When unstrained AlN (P63mc) is measured, the volume is 10.43 Å³/atom (diffraction). MEAM (force field) predicts that w-aluminum nitride ((11-20) plane strained biaxially by -3%) has a mean atomic volume of 10.3 A^3/atom.

PBE gives yttrium scandium nitride (YSc4N5) in I4/m a mean atomic volume of 12.2 A^3/atom.

PBE gives InGaAs2 in R3m (-1.5% biaxial strain in the (0001) plane) a mean atomic volume of 26.1 A^3/atom.

CHGNet 0.3.0 (machine-learned potential) predicts that ordered In0.625Ga0.125Al0.25N in Cm ((001) plane strained biaxially by -2.4%) has a mean atomic volume of 13.6 A^3/atom.

In the lab, WSi2 (I4/mmm) shows a volume of 13.48 Å³/atom (diffraction). PBE predicts that hexagonal tungsten disilicide in P6_222 has a mean atomic volume of 13.7 A^3/atom.

r2SCAN+D3(BJ) predicts that In2GaSe2S2 in P3m1 (at 4 GPa) has a mean atomic volume of 23.5 A^3/atom.

As measured, unstrained Ag (Fm-3m) has a volume of 17.06 Å³/atom (diffraction). PET-OMAD-S (machine-learned potential) gives silver (Ag) in R-3m (uniaxial strain ε = +3% along [1-100]) a mean atomic volume of 16.8 A^3/atom.

MEAM (force field) gives the Pt-Cu compound PtCu in P4/mmm (at 12 gigapascals) a mean atomic volume of 12.7 A^3/atom.

r²SCAN gives V2HfTa2C5 in Immm (+0.8% biaxial strain in the (010) plane) a mean atomic volume of 10.7 A^3/atom.

PET-MAD-S 1.6 (machine-learned potential) predicts that ordered Hf1.5Zr0.5NbN3 in P3m1 ((0001) plane strained biaxially by -2%) has a mean atomic volume of 11.3 A^3/atom.

PBEsol gives Al3PAs2 in Imm2 (at 6 GPa) a mean atomic volume of 20.6 A^3/atom.

SevenNet-l3i5 (machine-learned potential) predicts that Cs2SnGeBr6 in P4/m (+2.4% biaxial strain in the (100) plane) has a mean atomic volume of 38.9 A^3/atom.

In the lab, Co (P63/mmc) shows a volume of 11.08 Å³/atom (diffraction). PET-OMat-S (machine-learned potential) predicts that hcp Co in P63/mmc has a mean atomic volume of 10.8 A^3/atom.

r²SCAN predicts that ordered CdS0.5Te0.5 in P3m1 has a mean atomic volume of 30.2 A^3/atom.

r²SCAN predicts that scandium aluminum silicide (Sc3AlSi) in Pm-3m has a mean atomic volume of 24.6 A^3/atom.

PBEsol predicts that zirconium tantalum silicide (ZrTaSi2) in Pmmm has a mean atomic volume of 16.4 A^3/atom.

MACE-MPA-0 (machine-learned potential) predicts that InGaScAlO6 in R3 (uniaxial strain ε = -1.5% along [0001]) has a mean atomic volume of 10.8 A^3/atom.

Measurements on unstrained NiTe (P63/mmc) find a volume of 18.15 Å³/atom (diffraction). r²SCAN gives NiAs-type nickel(II) telluride in P6_3/mmc ((0001) plane strained biaxially by +1%) a mean atomic volume of 18.5 A^3/atom.

rev-vdW-DF2 gives ordered W0.5Mo0.5Te2 in C2/m (uniaxial strain ε = -1.6% along [001]) a mean atomic volume of 25.2 A^3/atom.

CHGNet 0.3.0 (machine-learned potential) gives Gd2SiMoO8 in I-4 ((001) plane strained biaxially by +1.5%) a mean atomic volume of 12.6 A^3/atom.

rev-vdW-DF2 gives BiGe2SbSe5 in P3m1 a mean atomic volume of 25.6 A^3/atom.

PBEsol predicts that YSc3AlInN6 in Pmm2 (uniaxial strain ε = -0.8% along [100]) has a mean atomic volume of 11.5 A^3/atom.

PET-OMat-S (machine-learned potential) gives Pd2Ni2GeSi3 in Pm a mean atomic volume of 14.0 A^3/atom.

Experiment gives Ba2LaNbO6 (C2/m) a volume of 16.10 Å³/atom (diffraction). PBEsol gives barium lanthanum niobium oxide (Ba2LaNbO6) in C2/m a mean atomic volume of 15.9 A^3/atom.

PET-MAD-S 1.6 (machine-learned potential) predicts that hafnium tantalum oxide (HfTaO4) in R-3m (uniaxial strain ε = -1.5% along [0001]) has a mean atomic volume of 10.4 A^3/atom.

PET-OMat-S (machine-learned potential) gives ordered Ta0.5Nb0.5Si0.75Ge0.25 in Pm ((001) plane strained biaxially by +0.75%) a mean atomic volume of 16.5 A^3/atom.

rigid-ion Morse (force field) gives SnSiO4 in Cmmm (-2% biaxial strain in the (001) plane) a mean atomic volume of 9.8 A^3/atom.

PBEsol gives MgAgAs-type TiPtGe ((111) plane strained biaxially by -0.5%) a mean atomic volume of 17.2 A^3/atom.

PET-OMat-S+D3(BJ) (machine-learned potential) gives LiCuS in P63/mmc a mean atomic volume of 13.7 A^3/atom.

PBE gives V3GaO6 in R3 a mean atomic volume of 21.0 A^3/atom.

PET-OMAD-S (machine-learned potential) gives PbHgSTe in R3m a mean atomic volume of 33.4 A^3/atom.

PET-OMat-S (machine-learned potential) gives the Fe-Ni compound FeNi2 in I4/mmm a mean atomic volume of 11.0 A^3/atom.